Simulation summary

We ran GW (G0W0 from PBE) on YAlO$_3$ (yttrium orthoaluminate) [R$\bar{3}$c] and found that its calculated band-gap energy is 7.15 eV. When Li$_2$Ni$_3$SbO$_8$ [R$\bar{3}$m] (+4.5% biaxial strain in the (0001) plane) is calculated with PBEsol, the calculated band-gap energy is 0.00 eV. When tetragonal rutile stannic oxide is calculated with GW (G0W0 from PBE), the calculated band-gap energy is 1.95 eV. Experiment gives it a band gap of 3.54 eV (rutile, 298 K, direct). We ran PBE0@PBE on Mg2C2O3Se3 [C2] and found that its calculated band-gap energy is 4.13 eV. When NiFe$_2$Co [P$\bar{6}$m2] is calculated with revTPSS, the calculated band-gap energy is 0.00 eV. When KScHf$_2$O$_6$ [Amm2] is calculated with PBEsol, the calculated band-gap energy is 3.45 eV. We ran PBEsol on Y2Cr2O3S3 [P-4m2] (on the lattice of Y2Ti2O3S3) and found that its calculated band-gap energy is 0.00 eV. When NiHf$_2$ [Fm$\bar{3}$m] is calculated with vdW-DF-C09, the calculated band-gap energy is 0.00 eV. Measurements on NiHf2 (C16, I4/mcm) find a band gap of 0 eV (a metal, no gap). We ran PBEsol on Sc3AlO6 [Cm] and found that its calculated band-gap energy is 3.65 eV. When Ti$_2$O$_3$ (titanium sesquioxide) [R$\bar{3}$m] is calculated with B3PW91 (remark: doubtful: the step to a band edge, which was taken from another method's bands, may not hold here), the calculated band-gap energy is 2.44 eV. As measured, Ti2O3 (R-3c) has a band gap of 0.1 eV. We ran BLYP on TiSiC$_2$ [P6$_3$mc] (+3% uniaxial strain along [0001]) and found that its calculated band-gap energy is 1.18 eV. We ran HSE06@PBE on ordered Sn$_{0.25}$Ge$_{0.25}$Si$_{0.5}$O$_2$ [P2/m] (-1.2% biaxial strain in the (001) plane) and found that its calculated band-gap energy is 4.21 eV. When orthorhombic iron diselenide is calculated with PBEsol (remark: doubtful), the calculated band-gap energy is 0.31 eV. Measurements on FeSe2 (Pnnm) find a band gap of 0.9 eV. We ran GW (G0W0 from PBE) on Cs$_2$NaScI$_6$ [Fm$\bar{3}$m] and found that its calculated band-gap energy is 4.59 eV. When Cs2NaScI6 (Fm-3m) is measured, the optical gap is 3.1 eV (powder, diffuse reflectance). We ran PBE on Ga$_3$PAs$_2$ [P3m1] and found that its calculated band-gap energy is 0.52 eV. We ran PBE+D3(BJ) on ordered SbTe$_{0.5}$Se$_{0.5}$ [P3m1] (+2% biaxial strain in the (0001) plane) and found that its calculated band-gap energy is 0.00 eV. When Ag3In3BiSb [Pmm2] is calculated with PBE, the calculated band-gap energy is 0.00 eV. When SrTiO3 [P4mm] is calculated with GW (G0W0 from LDA), the calculated band-gap energy is 3.45 eV. Experimentally, SrTiO3 (cubic perovskite, Pm-3m) has a band gap of 3.2 eV. We ran PBE+D3(BJ) on SnSi4C5 [R3m] (+0.75% biaxial strain in the (10-10) plane) and found that its calculated band-gap energy is 0.63 eV. When a free-standing 2D crystal of GeSc$_2$S$_2$Te$_2$ (+2% biaxial strain in its plane) is calculated with HSE06, the calculated band-gap energy is 0.00 eV. When marcasite-type RuAs2 [Pnnm] (+1.5% uniaxial strain along [010]) is calculated with GW (G0W0 from PBE), the calculated band-gap energy is 0.77 eV. Experimentally, unstrained RuAs2 (Pnnm) has a band gap of 0.8 eV. We ran LDA on ordered W$_{0.5}$Mo$_{0.5}$S$_2$ [Pm] (+1.5% biaxial strain in the (001) plane) and found that its calculated band-gap energy is 0.66 eV. As measured, unstrained W0.5Mo0.5S2 (alloy, P63/mmc) has a band gap of 1.4 eV (photoluminescence at ambient conditions). We ran revPBE on SrAl2GeO6 [P4/mmm] (at 2 GPa) and found that its calculated band-gap energy is 0.00 eV. When SnSi$_5$C$_6$ [Cm] (-1.2% biaxial strain in the (001) plane) is calculated with PBE, the calculated band-gap energy is 2.02 eV.